First-principles data

Q: What does DFT-PBEsol give for Mn6GaAl (Cmmm) (+2.4% biaxial strain in the (001) plane)?
A: The net moment is 0.41 μB/atom.

Task: estimate the HSEsol result for a two-dimensional structure of WMoO6 (remark: doubtful).
Answer: ionization energy 9.90 eV

Q: What does DFT-PBEsol give for YSc2InN4 (I-4m2, #119) (under uniaxial strain of -1% in the [001] direction) (remark: without LO-TO splitting)?
A: The top optical phonon is 534 cm-1.

Task: estimate the DFT (LDA) result for hcp Ag ((0001) plane strained biaxially by -2%).
Answer: density of states within about 0.2 eV of the Fermi level 0.286 states/eV per atom, mean Fermi velocity 13.16 10⁵ m/s and mean in-plane stress, positive in tension -5.151 GPa

Q: What does DFT-PBE give for Sc2In3AlN6 (Cm, #8) (-3.6% biaxial strain parallel to (001), zero out-of-plane strain)?
A: The calculated band gap is 1.52 eV.

Task: estimate the DFT-PBE result for Ga2CO (P-6m2, #187).
Answer: energy of formation -0.34 eV/atom

Task: estimate the DFT-PBE result for Cu2SiP2 (Pmmm, #47) (5 GPa).
Answer: volume 14.7 Å³/atom

Task: estimate the MACE-MPA-0 (machine-learned potential) result for Al3PAs2 (P3m1, #156) (under uniaxial strain of -1% in the [11-20] direction).
Answer: volume 22.3 Å³/atom

Task: estimate the DFT-PBEsol result for CuAlTe2 (P3m1, #156) ((0001) plane strained biaxially by -1%).
Answer: lattice constant a 4.194 Å, lattice constant c 7.005 Å, density 5.381 g/cm³, mean distance to the nearest neighbour 2.540 Å, shortest distance from Te to its first shell of neighbours 2.503 Å and longest distance from Te to its first shell of neighbours 2.709 Å
In the lab, unstrained CuAlTe2 (chalcopyrite, I-42d) shows a density of 5.5 g/cm³.

Task: estimate the PET-MAD-S 1.6 (machine-learned potential) result for L10 TiGa (P4/mmm, #123) ((001) plane strained biaxially by -2.4%).
Answer: lowest optical phonon at the zone centre (negative if imaginary) 206.4 cm⁻¹

Task: estimate the MACE-MPA-0 (machine-learned potential) result for Hg2GaAlS4 (I-4, #82) (remark: doubtful: it relaxed to a cell whose proportions differ from the given one's by over 8%).
Answer: volume 25.0 Å³/atom

Task: estimate the DFT-PBE result for CuGaS2 (P3m1, #156) ((0001) plane strained biaxially by -4.5%).
Answer: volume 18.5 Å³/atom
In the lab, unstrained CuGaS2 (I-42d) shows a volume of 18.72 Å³/atom (diffraction).